1. Ga4CO4 (space group Cmc21): r2SCAN volume per atom 13.6 A^3/atom
2. chalcopyrite AgInTe2, at 1 GPa: HSE06 volume per atom 33.4 A^3/atom; vs measured: AgInTe2 (I-42d) at ambient pressure: volume = 33.02 Å³/atom (diffraction)
3. rhombohedral MgZn4Se5 (space group R3m): r2SCAN volume per atom 23.4 A^3/atom
4. In2HfN3 (space group P-3m1): r2SCAN volume per atom 12.6 A^3/atom
5. tetragonal BaCa2PAs (space group P4mm): r2SCAN volume per atom 36.3 A^3/atom
6. rhombohedral Li2CdZnAs2 (space group R3m): rVV10 volume per atom 19.9 A^3/atom
7. orthorhombic Mo3B4 (space group Immm): r2SCAN+D3(BJ)-ATM volume per atom 9.5 A^3/atom
8. Na2CdSnTe4 (space group I-4): PET-MAD-S 1.6+D3(BJ) (machine-learned potential) (remark: doubtful: it relaxed to a cell whose proportions differ from the given one's by over 8%) volume per atom 36.7 A^3/atom